When Ga2InAs2Sb (P3m1) is calculated with PBEsol, the min. optical phonon freq. at Γ (imag. as negative) is 26.94 1/cm.
We ran PBEsol on palmierite-type Ba3Nb2O8 (R-3m) and found that its hole eff. mass (directional harmonic avg.) is 1.551 m_0.
We ran LDA on hexagonal LiInC (P63/mmc) and found that its hole eff. mass (directional harmonic avg.) is 0.119 m_0.
When In2Ga2SSe3 (Pm) (-1.2% biaxial strain in the (001) plane) is calculated with HSE06+D3, the longest S–neighbour distance in the first coordination sphere is 2.542 Å.
We ran PBEsol+D3 on triclinic C3H5NTe2 (P-1) (at a pressure of 4 GPa) and found that its hole eff. mass (directional harmonic avg.) is 0.798 m_0.
When rhombohedral Pb3SnHgS5 (R3m) is calculated with PBEsol, the hole eff. mass (directional harmonic avg.) is 0.373 m_0.
Measurements on unstrained C6H11AuCl2S3 (P212121) find a volume of 12.50 Å³/atom (173 K, diffraction). We ran r2SCAN+D3(BJ) on orthorhombic C6H11AuCl2S3 (P212121) (uniaxial strain ε = -1% along [001]) and found that its atomic volume is 12.0 Å3/atom.
We ran PBEsol on Mg2La2Sb2N (I4/mmm) (remark: without LO-TO splitting) and found that its highest phonon wavenumber at q = 0 (without LO–TO splitting) is 399 1/cm.
We ran r2SCAN on monoclinic AuAl2S3I (Cm) and found that its E_f is -0.89 eV per atom.
We ran PBEsol on tetragonal Y6Al3O2 (I4/mmm) and found that its elastic stiffness coefficient c33 is 100.4 GPa, its elastic stiffness coefficient c44 is 16.62 GPa, its Poisson's ratio νH in the Hill approximation is 0.324, its isotropic aggregate VP is 5.019 km s⁻¹, its polycrystalline shear wave velocity is 2.561 km s⁻¹ and its elastic Debye temperature θD is 301.5 K.
When trigonal W2Re2S5Te3 (P3m1) (+1% (0001) biaxial strain) is calculated with revTPSS, the calculated VBM–CBM gap is 0.00 eV.
When monoclinic Cd3BeS2Te2 (Pm) ((001) plane strained biaxially by +1.5%, remaining dimensions unchanged) is calculated with LC-ωPBE, the calculated Eg (direct) is 6.055 eV.
We ran r2SCAN on MgCdZn2O4 (R3m) and found that its atomic volume is 12.9 Å3/atom.
We ran HSEsol on cubic PbSrCrSnO6 (F-43m) and found that its calculated VBM–CBM gap is 0.00 eV.
We ran rVV10 on triclinic C46H26Br6N8O12 (P-1) (at a pressure of 2 GPa) (remark: doubtful) and found that its hole eff. mass (directional harmonic avg.) is 3.491 m_0.
We ran MEAM (force field) on C3Si7 (Cm) (+0.8% biaxial strain in the (001) plane) and found that its strain-induced change in total energy is 1.414 meV atom⁻¹ and its mean biaxial stress (tension positive) is 1.987 GPa.